First-principles data

At the DFT (r2SCAN) level, BiSbO$_4$ in P2/c shows a volume of 14 Å³/atom. Experiment gives BiSbO4 (C2/c) a volume of 12.86 Å³/atom (293 K, diffraction). According to hybrid DFT (HSE06), Ba$_2$TiSnO$_6$ in Fm$\bar{3}$m has a volume of 13 Å³/atom. According to r²SCAN+rVV10, Ca$_3$OBr$_6$ in P$\bar{3}$ has a volume of 30 Å³/atom. According to DFT (r2SCAN), ScTiCo$_2$Si$_2$ in P2$_1$/c has a volume of 14 Å³/atom.